Formula	Symmetry	System	Method	Result	expt.
V₂HfTa₂C₅	Immm	-	PET-OMAD-S (machine-learned potential)	lowest optical phonon at the zone centre (negative if imaginary) 100.3 cm⁻¹	-
Pb₂STe	R3̄m	(112̄0) face, thickness t = 8.7 Å	HSE06	computed smallest direct gap 1.710 eV	-
VRuCoNiSi8	Cm	-	MACE-MPA-0 (machine-learned potential)	volume 14.1 Å³/atom	-
CsLiTeO₄	I4̄	(100) face, thickness t = 12.1 Å	PET-MAD-S 1.6+D3(BJ) (machine-learned potential)	surface energy 0.37 J/m2	-
CoPd	P4/mmm	-	PBEsol	net moment 1.10 μB/atom	CoPd (alloy, Fm-3m): saturation moment per atom 1.165 μB (magnetic induction)
SiO₂	P2₁	-	PBE0@PBE	computed band gap 8.28 eV	SiO2 (quartz, P3121): band gap 9.0 eV (approximate)
GeSiO₄	Cc	-	PBE	volume 19.2 Å³/atom	-
Zn₅S₂Se₂Te	Imm2	-	HSE03	computed band gap 1.96 eV	-